As measured, ZnV2O4 (Fd-3m) has a volume of 10.62 Å³/atom (diffraction).
Q: What does r2SCAN+U give for ZnV2O4 (space group I41/a)?
A: The cell volume per atom is 10.6 Å3/atom.

Q: What does HSE06 give for K5CuSb2 (space group R-3m)?
A: The calculated smallest direct gap is 1.56 eV and the calculated band gap in the presence of spin-orbit coupling is 1.25 eV.

Task: estimate the r2SCAN result for Y2SiTe (space group I41/amd).
Answer: density ρ 5.03 g/cc, decomposition energy (negative if stable) 61 meV per atom, cohesive energy per atom 5.04 eV per atom and electronic density of states at the Fermi level N(EF) 0.12 per eV per atom

Q: What does r2SCAN give for GdZrP (space group I4/mmm)?
A: The magnetization M is 0.00 μB per atom.

Task: estimate the r2SCAN result for Fe4Co5 (space group I4/mmm).
Answer: bulk modulus B0 202 GPa

Q: What does HSEsol give for SrCa7Sn4Se16 (space group C2/m)?
A: The ΔHf is -1.42 eV per atom.

Q: What does r2SCAN+rVV10 give for AgMgGaSe3 (space group I-42d)?
A: The cell volume per atom is 24.9 Å3/atom.

Q: What does r2SCAN give for SnTaNbO6 (space group Cm)?
A: The magnetization M is 0.00 μB per atom.

Q: What does r2SCAN give for the (100) Nb21S8 surface (space group I4/m)?
A: The work function Φ is 3.80 eV.

Task: estimate the r2SCAN result for Ni4GeSi3 (space group P21/m).
Answer: elongation of the Wulff polyhedron 1.1, flatness of the crystal's equilibrium form 1.07, mean specific surface energy of the Wulff polyhedron 1.68 J/m², E_f of a 5 nm nanoparticle -0.250 eV per atom and Wulff shape sphericity Ψ 0.94

Q: What does r2SCAN give for Na2W3O9 (space group P-3m1)?
A: The ΔHf is -2.33 eV per atom.

Q: What does r2SCAN give for CuCdAlTe3 (space group C2221)?
A: The high-frequency dielectric constant ε∞ (r2SCAN) is 8.20.